As measured, unstrained BiSe (P-3m1) has a = 4.179, c = 23.028 Å (powder X-ray diffraction) and a density of 7.98 g/cm³. According to PBE+D3(BJ), nevskite (BiSe) [P-3m1] (+0.5% biaxial strain parallel to (0001)) has a length of lattice vector a of 4.238 Å, a c of 22.48 Å, a crystal density of 8.204 g/cm^3, a nearest-neighbor distance averaged over all atoms of 2.937 Å, a smallest first-neighbour distance of selenium of 2.874 Å and a longest Se bond length in the first coordination shell of 3.091 Å. According to DFT-PBEsol, PtMnTe2 [Imm2] (+1.2% biaxial strain parallel to (001)) has a length of lattice vector a of 4.159 Å, a cell parameter along the b axis of 11.10 Å, a c of 7.400 Å, a crystal density of 9.826 g/cm^3, a nearest-neighbor distance averaged over all atoms of 2.753 Å and a smallest first-neighbour distance of manganese of 2.724 Å. At the DFT-PBE level, HfCdZnGeO6 [R3] (+1.5% biaxial strain parallel to (0001)) shows a length of lattice vector a of 5.424 Å, a c of 13.63 Å, a crystal density of 7.528 g/cm^3, a nearest-neighbor distance averaged over all atoms of 2.000 Å, a smallest first-neighbour distance of oxygen of 1.937 Å and a longest O bond length in the first coordination shell of 2.198 Å. According to DFT-PBEsol, TiGeSi [Fdd2] has a length of lattice vector a of 4.876 Å, a cell parameter along the b axis of 8.616 Å, a c of 8.356 Å, a crystal density of 5.622 g/cm^3, a nearest-neighbor distance averaged over all atoms of 2.568 Å and a smallest first-neighbour distance of silicon of 2.568 Å. According to PBE+D3(BJ), ordered VS0.5Se1.5 [P3m1] (+1% biaxial strain parallel to (0001)) has a length of lattice vector a of 3.288 Å, a c of 12.05 Å, a crystal density of 5.458 g/cm^3, a nearest-neighbor distance averaged over all atoms of 2.443 Å, a smallest first-neighbour distance of vanadium of 2.357 Å and a longest V bond length in the first coordination shell of 2.505 Å. According to DFT-PBEsol, NbHf2N3 [P-3m1] has a length of lattice vector a of 3.155 Å, a c of 7.691 Å, a crystal density of 12.32 g/cm^3, a nearest-neighbor distance averaged over all atoms of 2.213 Å, a smallest first-neighbour distance of niobium of 2.230 Å and a longest Nb bond length in the first coordination shell of 2.230 Å. Measurements on unstrained Nb2O5 (phase not stated) find a density of 4.55 g/cm³. At the DFT-PBE level, R-Nb2O5 [C2/m] (-1% biaxial strain parallel to (001)) (remark: doubtful: the pseudopotential, basis or grid may have caused an error) shows a length of lattice vector a of 12.78 Å, a cell parameter along the b axis of 3.796 Å, a c of 4.069 Å, a crystal density of 4.474 g/cm^3, a nearest-neighbor distance averaged over all atoms of 1.839 Å and a smallest first-neighbour distance of niobium of 1.752 Å. At the DFT-PBEsol level, TaMo5N6 [C2/m] (+2.4% uniaxial strain along [010]) shows a length of lattice vector a of 12.31 Å, a cell parameter along the b axis of 2.913 Å, a c of 7.477 Å, a crystal density of 10.25 g/cm^3, a nearest-neighbor distance averaged over all atoms of 2.161 Å and a smallest first-neighbour distance of nitrogen of 2.147 Å. Experiment gives Ni (Fm-3m) a = 3.524 Å (diffraction) and a density of 8.902 g/cm³ (99.95% pure). At the DFT-PBE level, Ni shows a length of lattice vector a of 3.517 Å, a crystal density of 8.963 g/cm^3 and a nearest-neighbor distance averaged over all atoms of 2.487 Å. Measurements on unstrained Zr0.5Ti0.5O2 (orthorhombic, Pbcn) find a density of 5.15 g/cm³ (theoretical density from unit cell). At the DFT-PBE level, ordered Zr0.5Ti0.5O2 [Cmmm] (+1.6% biaxial strain parallel to (100)) shows a length of lattice vector a of 6.658 Å, a cell parameter along the b axis of 6.888 Å, a c of 3.183 Å, a crystal density of 4.620 g/cm^3, a nearest-neighbor distance averaged over all atoms of 2.015 Å and a smallest first-neighbour distance of titanium of 1.971 Å. At the DFT-PBE level, La5CoGe3 [P63/mcm] shows a length of lattice vector a of 9.035 Å and a c of 7.176 Å. In experiments on WO3 (P4/nmm), a = 5.25, c = 3.915 Å (tetragonal, above 700 °C). In experiments on WO3 (monoclinic, P21/c), the density is 7.2 g/cm³. According to DFT-PBE, WO3 [P4/nmm] has a length of lattice vector a of 5.366 Å, a c of 3.984 Å, a crystal density of 6.712 g/cm^3 and a nearest-neighbor distance averaged over all atoms of 1.841 Å. According to DFT-PBE, AgW3 [P2/m] (+3% biaxial strain parallel to (010)) has a length of lattice vector a of 5.514 Å, a cell parameter along the b axis of 4.378 Å, a c of 5.775 Å, a crystal density of 16.13 g/cm^3, a nearest-neighbor distance averaged over all atoms of 2.719 Å and a smallest first-neighbour distance of tungsten of 2.673 Å. Measurements on unstrained BiMnNa (P4/nmm) find a = 4.571, c = 7.743 Å (neutron powder diffraction). According to DFT-r2SCAN, BiMnNa [P4/nmm] (-1.5% biaxial strain parallel to (110)) has a length of lattice vector a of 4.531 Å, a c of 7.517 Å, a crystal density of 6.176 g/cm^3, a nearest-neighbor distance averaged over all atoms of 2.978 Å and a (110) out-of-plane strain of 1.184 %. According to PBE+D3(BJ), ScLiS2 [P3m1] (+1% biaxial strain parallel to (0001)) has a length of lattice vector a of 3.966 Å, a c of 18.08 Å, a crystal density of 2.347 g/cm^3, a nearest-neighbor distance averaged over all atoms of 2.398 Å, a smallest first-neighbour distance of scandium of 2.307 Å and a longest Sc bond length in the first coordination shell of 2.794 Å. According to DFT-PBE, ordered In0.5Al0.25Ga0.25As [Pm] has a length of lattice vector a of 6.896 Å, a cell parameter along the b axis of 4.201 Å, a c of 7.298 Å, a crystal density of 4.917 g/cm^3, a nearest-neighbor distance averaged over all atoms of 2.529 Å and a conventional unit-cell parameter β of 90.09 °. At the DFT-PBEsol level, ordered CdS0.6Se0.4 [R3m] (at 4 GPa) shows a length of lattice vector a of 4.110 Å, a c of 50.45 Å, a crystal density of 5.509 g/cm^3, a nearest-neighbor distance averaged over all atoms of 2.497 Å, a smallest first-neighbour distance of cadmium of 2.473 Å and a longest Cd bond length in the first coordination shell of 2.582 Å. At the DFT-PBE level, SnSi7C8 [R3m] (+3% biaxial strain in the (0001) plane) shows a length of lattice vector a of 3.251 Å, a c of 61.83 Å, a crystal density of 3.620 g/cm^3, a nearest-neighbor distance averaged over all atoms of 1.912 Å, a smallest first-neighbour distance of silicon of 1.857 Å and a longest Si bond length in the first coordination shell of 1.975 Å. At the DFT-PBE level, CaTiO2Se [Amm2] (at 10 GPa) shows a length of lattice vector a of 4.901 Å, a cell parameter along the b axis of 5.513 Å, a crystal density of 4.415 g/cm^3, a nearest-neighbor distance averaged over all atoms of 2.131 Å and an average distance from the Ti site to its 4 nearest neighbors of 1.956 Å. According to DFT-PBEsol, GeV3C3Sn [Pmm2] (at 2 GPa) has a length of lattice vector a of 3.299 Å, a cell parameter along the b axis of 6.718 Å, a c of 5.081 Å, a crystal density of 5.606 g/cm^3, a nearest-neighbor distance averaged over all atoms of 2.010 Å and a smallest first-neighbour distance of carbon of 1.909 Å. When BiVO4 (I41/a) is measured, a = 5.147, c = 11.722 Å (tetragonal scheelite type). When BiVO4 (pucherite, Pbcn) is measured, the density is 6.63 g/cm³ (calculated from unit cell, X-ray). According to DFT-PBEsol, tetragonal scheelite BiVO4 [I41/a] has a length of lattice vector a of 5.112 Å, a c of 11.57 Å, a crystal density of 7.117 g/cm^3, a nearest-neighbor distance averaged over all atoms of 1.843 Å, a smallest first-neighbour distance of bismuth of 2.422 Å and a longest Bi bond length in the first coordination shell of 2.459 Å. Experimentally, MoN (P63mc) has a = 5.725, c = 5.608 Å (hexagonal, superstructure cell with doubled axes). Experimentally, MoN (hexagonal) has a density of 9.2 g/cm³ (298 K). According to DFT-PBEsol, δ3-MoN (starting from the P63mc structure) has a length of lattice vector a of 5.675 Å, a c of 5.621 Å, a crystal density of 9.318 g/cm^3, a nearest-neighbor distance averaged over all atoms of 2.132 Å and a smallest separation between any molybdenum atom and another atom of 2.118 Å. According to DFT-r2SCAN, Hf5C4N [R-3m] has a length of lattice vector a of 3.265 Å, a c of 39.90 Å, a crystal density of 12.91 g/cm^3, a nearest-neighbor distance averaged over all atoms of 2.279 Å, a smallest first-neighbour distance of nitrogen of 2.327 Å and a longest N bond length in the first coordination shell of 2.327 Å. According to DFT-PBE, ordered AlP0.25As0.5Sb0.25 [Pmm2] has a length of lattice vector a of 4.097 Å, a cell parameter along the b axis of 8.214 Å, a c of 5.772 Å, a crystal density of 3.509 g/cm^3 and a nearest-neighbor distance averaged over all atoms of 2.463 Å.